{"formula": "Hf₂ZrSe₃Te₃", "sg": "P3m1, #156", "case": "constrained to the Hf₂TiSe₃Te₃ lattice", "xc": "MS1", "density of states N(E) averaged over approximately EF ± 0.2 eV [states/eV per atom]": 0.237}
{"formula": "Ca2V3O8", "sg": "C2/m", "case": "+1.5% biaxial strain in the (001) plane", "xc": "r²SCAN", "magnetic moment [μB/atom]": 0.23}
{"formula": "Nb₂Co₃Cu", "sg": "R3̄m, #166", "case": "-1% isotropic strain within the (101̄0) plane", "xc": "revTPSS", "density of states N(E) averaged over approximately EF ± 0.2 eV [states/eV per atom]": 1.315}
{"formula": "PbTa₇O₉", "sg": "P4/mmm, #123", "xc": "GGA-PBEsol", "remark": "without LO-TO splitting", "ω_max(Γ) [cm-1]": 613}
{"formula": "Ge₃Si₃N₈", "sg": "R3, #146", "xc": "LAK", "electron band mass [mₑ]": 0.36}
{"formula": "Co₂NiO₃", "sg": "P3̄m1, #164", "xc": "PBEsol+SOC", "remark": "not the ground state", "density of states N(E) averaged over approximately EF ± 0.2 eV [states/eV per atom]": 1.292, "highest spin magnetic moment among all atomic sites [μ_B]": 2.195, "maximum absolute site-resolved orbital moment m_orb [μ_B]": 0.146}
{"formula": "C₂₀H₈S₂", "sg": "P2₁/c, #14", "case": "at 1.5 gigapascals", "xc": "DD-r2SCANH", "calculated band gap [eV]": 2.87}
{"formula": "RbMg₄Sb₃", "sg": "P4/mmm, #123", "case": "+1% [001] uniaxial strain", "xc": "r2SCAN+D4", "directionally averaged hole effective mass (harmonic mean) [mₑ]": 0.561, "energy relative to the unstrained structure [meV per atom]": 0.321, "uniaxial stress σ (positive in tension) [GPa]": 0.331}
{"formula": "SrZnOTe", "sg": "P6₃mc, #186", "xc": "MACE-MPA-0 (machine-learned potential)", "formation energy [eV/atom]": -1.71}
{"formula": "H₃CdSCl₃", "sg": "Pm, #6", "xc": "r2SCAN+D3(BJ)", "electron band mass [mₑ]": 0.27}
{"formula": "Nb₄Ru₂Mo₃", "sg": "P3̄m1, #164", "xc": "PET-OMat-S (machine-learned potential)", "elastic stiffness coefficient c44 [GPa]": 102.2, "ν_VRH": 0.327, "polycrystalline longitudinal elastic wave velocity vl [km s⁻¹]": 5.951, "transverse elastic wave velocity in the polycrystal [km s⁻¹]": 3.017, "θD^el [K]": 396.1}
{"formula": "KFeSe2", "sg": "C2/c", "case": "+1.5% biaxial strain in the (001) plane, other dimensions held", "xc": "r²SCAN", "directionally averaged hole effective mass (harmonic mean) [mₑ]": 1.071, "highest spin magnetic moment among all atomic sites [μ_B]": 3.391, "energy relative to the unstrained structure [meV per atom]": 1.292, "mean biaxial stress (tension positive) [GPa]": 0.542, "experimental value": "unstrained KFeSe2 (C2/c): ordered moment = 3 μB (powder, for Fe, neutron diffraction)"}
{"formula": "LaAu₄In₃", "sg": "P4/mmm, #123", "xc": "HISS", "remark": "without LO-TO splitting", "ω_max(Γ) [cm-1]": 182}
{"formula": "In3AlN2Sb2", "sg": "Pmm2", "xc": "HSE03", "calculated band gap [eV]": 0.00}
{"formula": "Au₆InSn", "sg": "Cmmm, #65", "xc": "PET-OMat-S (machine-learned potential)", "lowest zone-center optical phonon frequency (negative if imaginary) [cm-1]": 39.91}
{"formula": "CoAgNi₆", "sg": "P2/m, #10", "xc": "HSE", "remark": "doubtful: the cell isn't fully relaxed", "V/N [A^3/atom]": 12.3}
{"formula": "CrGa", "sg": "P4/nmm, #129", "xc": "GGA-PBEsol", "formation energy [eV/atom]": 0.00}
{"formula": "C16H10ZnN4S4", "sg": "C2", "case": "+1% biaxial strain in the (010) plane", "xc": "r2SCAN+D3(BJ)", "remark": "doubtful: the result may have an error that comes from the set-up or the analysis", "electron band mass [mₑ]": 2.81}
{"formula": "SnGe₂O₄", "sg": "Pmc2₁, #26", "xc": "GGA-PBEsol", "V/N [A^3/atom]": 13.6}
{"formula": "SrCo₃O₄", "sg": "Cmmm, #65", "xc": "r2SCAN-L", "density of states N(E) averaged over approximately EF ± 0.2 eV [states/eV per atom]": 0.775, "spin polarization around the Fermi energy [%]": -99.54, "highest spin magnetic moment among all atomic sites [μ_B]": 2.212}
{"formula": "Mn₅Pt₄Au", "sg": "P4/mmm, #123", "case": "ferromagnetic configuration", "xc": "HSE", "magnetic moment [μB/atom]": 2.33}
{"formula": "CeCuHf2N4", "sg": "Cmcm", "case": "+2.4% biaxial strain in the (001) plane", "xc": "HSE", "calculated band gap [eV]": 0.00}
{"formula": "TiCo₂Al₅", "sg": "I4/mmm, #139", "xc": "vdW-DF-cx", "V/N [A^3/atom]": 13.6}
{"formula": "ZrMoWO₈", "sg": "Cm, #8", "case": "at 3 gigapascals", "xc": "HSE", "calculated minimum vertical band gap [eV]": 4.572}